Computed values

FeAu2Ni4 (space group R-3m) / EAM (force field) / elastic constant C44 39.12 GPa
In6PAs5 (space group P3m1) / DFT (PBEsol) / bulk modulus 57 GPa
rock-salt NaF (space group Fm-3m) / optB88-vdW / Poisson's ratio (Hill average) 0.219 / longitudinal speed of sound in a polycrystal 5.856 km/s / transverse speed of sound in a polycrystal 3.511 km/s / elastic Debye temperature 496.7 K; vs lab value: Poisson's ratio = 0.236 (NaCl structure, polycrystal, 298 K, Voigt-Reuss-Hill average of single-crystal constants, from single-crystal elastic constants), longitudinal speed of sound = 5.66 km/s (cubic, single crystal, 298 K), transverse speed of sound = 3.33 km/s (isotropic speed), Debye temperature = 492 K (cubic, single crystal)
Ag3ScF2Cl4 (space group I4/mmm, No. 139) / DFT (PBE) / hole mass (harmonic mean over directions) 2.200 m_e
In2GeSiO7 (space group Cm) / DFT (PBE) (remark: without LO-TO splitting) / top optical phonon 1038 cm-1
corundum-type gallium(III) oxide, +3% (0001) biaxial strain / GFN1-xTB (tight binding) / volume 11 Å³/atom; vs lab value: unstrained Ga2O3 (C2/m): volume = 10.44 Å³/atom (273 K, diffraction)
SiSn (space group Pm-3m) / DFT (PBE) / energy of formation 0.5 eV/atom
ordered Ge0.5Sn0.5O (space group P4mm, No. 99) / rVV10 / hole mass (harmonic mean over directions) 1.121 m_e